Calculated properties

MACE-MPA-0+D3(BJ) (machine-learned potential) gives trigonal Sn₂GeSe₆ (space group P3̄1m) ((0001)-plane biaxial strain: +2.4%) a volume of 24.7 Å³/atom.
HSE06 hybrid DFT predicts that rhombohedral CdPbSeTe (space group R3m) (uniaxial strain ε = -3% along [112̄0]) has a computed band gap of 0.47 eV.
PET-OMat-S+D3(BJ) (machine-learned potential) gives monoclinic Al₃Y₂Sc₃N₈ (space group Cm) ((010)-plane biaxial strain: -0.8%) an energy relative to the unstrained cell of 1.517 meV/atom and a mean in-plane stress, positive in tension of -2.781 GPa.
MACE-MPA-0 (machine-learned potential) gives monoclinic Sn₂Cs₂Cl₃Br₃ (space group Cm) a shear modulus (Hill average) of 7.37 GPa, a Young's modulus (Hill average) of 18.43 GPa, a Poisson's ratio (Hill average) of 0.251, a longitudinal speed of sound in a polycrystal of 2.478 km/s, a transverse speed of sound in a polycrystal of 1.429 km/s and an elastic Debye temperature of 139.2 K.
r2SCAN+D3(BJ) predicts that hexagonal ReZrS₂Te₂ (space group P6̄m2) (pressure: 2 GPa) has a change in volume of -4.783 %.
PET-OMAD-S (machine-learned potential) gives Cd2SSe (space group P3m1) a formation energy of -0.59 eV/atom.
MACE-MPA-0 (machine-learned potential) gives tetragonal PbGeTi₂O₆ (space group I4mm) a formation energy of -2.43 eV/atom.
In the lab, unstrained MoC (NaCl type, Fm-3m) shows a band gap of 0 eV (a metal, no gap). DFT-LDA gives trigonal molybdenum monocarbide (space group P3m1) ((0001)-plane biaxial strain: +1.5%) a computed band gap of 0.00 eV.
PET-OMAD-S (machine-learned potential) predicts that cubic Ag₃Ta (space group Pm3̄m) has a volume of 17.0 Å³/atom.
GGA-PBE predicts that monoclinic Ta₄ZrC₅ (space group C2/m) ((001)-plane biaxial strain: -2.4%) has a volume of 11.1 Å³/atom.
GGA-PBEsol gives tetragonal AuY₂O₄ (space group I4/mmm) a volume of 13.3 Å³/atom.
SevenNet-0 (machine-learned potential) predicts that trigonal Ru₂HfN₃ (space group P3̄m1) (remark: doubtful: it relaxed to a cell whose proportions differ from the given one's by over 8%) has a lowest optical phonon at the zone centre (negative if imaginary) of -92.10 cm⁻¹.
In experiments on unstrained SiC (P3m1), the volume is 10.35 Å³/atom (diffraction). GFN1-xTB (tight binding) gives 14H-silicon carbide ((101̄0)-plane biaxial strain: -0.75%) a volume of 11.2 Å³/atom.
HSE06@PBE predicts that tetragonal Zn₃CdS₂Te₂ (space group P4̄m2) has a computed smallest direct gap of 1.583 eV.
SCAN gives GeSi2 (space group I-4m2) a volume of 20.9 Å³/atom.
PBE+D4 predicts that tetragonal CuSr₂O₂Br₂ (space group I4/mmm) has a density of states within about 0.2 eV of the Fermi level of 0.134 states/eV per atom.